Calculated properties

When a Hg substitutional on Zn (next to 4 Hf, 4 Y and 3 Zn) in rhombohedral Y₂Hf₃Zn₂ (R3m) (substituted fraction x = 1/8) is calculated with r2SCAN meta-GGA, the a is 4.978 Å, the unit-cell edge length c is 22.13 Å, the mean dopant–neighbour distance over the 11 closest atoms is 3.158 Å and the volume change per atom is 1.093 %.

When the (010) surface of VW2Si6 (Immm) (3.9 Å film) is calculated with DFT (PBEsol), the specific surface energy is 2.57 J m⁻².

We ran rev-vdW-DF2 on Hf3Zn3N (Fd-3m) (remark: doubtful: it includes the strain energy of another functional's geometry) and found that its E_f is -0.86 eV per atom.

We ran DFT (PBEsol) on tetragonal UAsTe (P4/nmm) and found that its a is 4.071 Å and its unit-cell edge length c is 8.657 Å. In experiments on it, a = 4.167, c = 8.764 Å (diffraction).

When the (010) surface of MgZn3SeTe3 (Cm) (4.3 Å film) is calculated with BEEF-vdW (remark: doubtful: it includes the strain energy of another functional's geometry), the specific surface energy is 0.23 J m⁻².

When a sheet of RhTeCl (C2/m) (1 layer) is calculated with r2SCAN+rVV10, the directionally averaged hole effective mass (harmonic mean) is 4.872 m₀.

We ran r2SCAN meta-GGA on rhombohedral Mg₅In (R32) and found that its DOS near EF (about ±0.2 eV) is 0.405 states/eV per atom.

When tetragonal MgIn₂Se₄(101) (I4̄2m) (10.3 Å thin film) is calculated with r2SCAN+SOC (remark: doubtful: it includes the strain energy of another functional's geometry), the specific surface energy is 0.49 J m⁻².

We ran DFT-LDA on neutral antisite Au on the Cr sublattice in cubic AuInCr₄S₈ (F4̄3m) (periodic cell with 28 atoms) (remark: doubtful: the moment doesn't fit the electron count, so bands are partly filled on this k-mesh) and found that its computed E_gap (HOMO-LUMO) is 0.000 eV.

We ran DFT (PBEsol) on a Cd substitutional on Fe in L10 NiFe (substituted fraction x = 1/16) and found that its DOS near EF (about ±0.4 eV) is 0.801 states/eV per atom, its spin polarization near the Fermi level is -32.23 %, its net spin magnetic moment per cell is 48.49 μB and its largest on-site spin moment is 2.652 μB.

When monoclinic SbP₅ (P2₁/m) is calculated with SevenNet-l3i5 (machine-learned potential), the B0 is 41 GPa.

When zinc-blende CdSe(110) (F4̄3m) (10.8 Å thin film) is calculated with r2SCAN+rVV10, the ionisation energy is 5.96 eV. Measurements on CdSe (phase not stated) find an ionisation energy of 6.62 eV (single crystal, (110) face, 1x1 surface).

When monoclinic Pb₅SSe₃Te (Cm) is calculated with HSE06 hybrid DFT, the computed lowest direct bandgap is 0.906 eV.

We ran HISS on hexagonal HfTaB₄ (P6/mmm) and found that its DOS near EF (about ±0.4 eV) is 0.195 states/eV per atom.

We ran r2SCAN meta-GGA on trigonal CsVS₂O₈ (P3̄) and found that its computed maximum gap around the Fermi energy is 1.744 eV and its computed E_gap (HOMO-LUMO) is 0.912 eV.

We ran HISS on tetragonal Ti₈In(001) (I4/mmm) (7.8 Å thin film) (remark: doubtful: it includes the strain energy of another functional's geometry) and found that its specific surface energy is 1.93 J m⁻².